Formula & Space group & Functional & Remark & Mean atomic volume [Å³ per atom] & observed \\
\hline
Nb2S & C2/m & PBEsol & - & 17.1 & - \\
Sr$_{2}$CuAsO & No. 11 & SOGGA11 & - & 22.9 & - \\
Ag$_{8}$Sn$_{3}$ & No. 12 & PET-MAD-S 1.6 (machine-learned potential) & - & 19.2 & - \\
RuSn$_{3}$Pb$_{5}$ & No. 38 & MACE-MPA-0 (machine-learned potential) & - & 27.9 & - \\
TaW$_{3}$B$_{4}$ & No. 8 & MACE-MPA-0 (machine-learned potential) & - & 10.7 & - \\
Ti3MoCu2 & P4/mmm & r²SCAN & - & 14.8 & - \\
LaPd$_{2}$Zn$_{2}$ & No. 69 & r²SCAN & - & 19.4 & - \\
Pd6SeS & Amm2 & r²SCAN & - & 16.3 & - \\
ordered Mo$_{0.5}$W$_{0.5}$SiGe & No. 65 & r²SCAN & - & 14.2 & - \\
PbZrF$_{6}$ (lead hexafluorozirconate) & No. 225 & SevenNet-0+D3(BJ) (machine-learned potential) & - & 22.5 & - \\
KAg3ZrS4 & P-43m & MACE-MPA-0+D3(BJ) (machine-learned potential) & - & 26.5 & - \\
CaIr$_{2}$GaSi & No. 129 & r²SCAN & - & 17.2 & - \\
PdGe$_{3}$P$_{2}$ & No. 1 & PBEsol & - & 18.4 & - \\
ordered Hg$_{0.2}$Zn$_{0.8}$Se$_{0.4}$S$_{0.4}$Te$_{0.2}$ & No. 6 & PBEsol & - & 23.2 & - \\
Li$_{4}$Cd$_{4}$TiAg & No. 83 & r²SCAN & - & 18.2 & - \\
Hf$_{3}$Zr$_{3}$FeSn$_{2}$ & No. 189 & HSE06 & - & 21.0 & - \\
Fe3Pt & R-3m & MEAM (force field) & - & 12.7 & Fe3Pt (Pm-3m): volume = 12.97 Å³/atom (diffraction) \\
Mn$_{2}$PtPd & No. 47 & PET-OMat-S (machine-learned potential) & not the ground state & 15.1 & - \\
InAlTe$_{3}$ & No. 36 & r2SCAN+D3(BJ)-ATM & - & 32.6 & - \\
Sr3CoC3P2N & Pm & HSE06 & - & 21.0 & - \\
ZrTaNi4Si4 & Cmmm & SG4 & - & 13.0 & - \\
MgNi$_{6}$As$_{2}$P$_{2}$ & No. 38 & r²SCAN & - & 12.5 & - \\
Mn$_{4}$FeNi$_{5}$ & No. 10 & MACE-MPA-0 (machine-learned potential) & - & 11.1 & - \\
VSe$_{2}$ (vanadium diselenide) & No. 160 & r2SCAN+D3(BJ) & - & 20.3 & - \\
Zr3Fe & P4/mmm & EAM (force field) & - & 19.2 & Zr3Fe (Cmcm): volume = 20.09 Å³/atom (diffraction) \\
Mn$_{2}$Pt$_{6}$Ni & No. 69 & PBEsol & not the ground state & 14.0 & - \\
SrAg$_{4}$Zn & No. 187 & optPBE-vdW & - & 22.0 & - \\
BaGa$_{4}$O$_{7}$ & No. 176 & r²SCAN & - & 12.8 & - \\
GaTaO$_{4}$ (gallium tantalate) & No. 60 & PBEsol & - & 10.6 & - \\
YRuSi & No. 62 & PBEsol & - & 17.4 & - \\
CoPt$_{3}$Al$_{4}$ & No. 146 & r2SCAN+rVV10 & - & 13.8 & - \\
Ca$_{4}$CuNi & No. 31 & PBEsol & - & 28.4 & - \\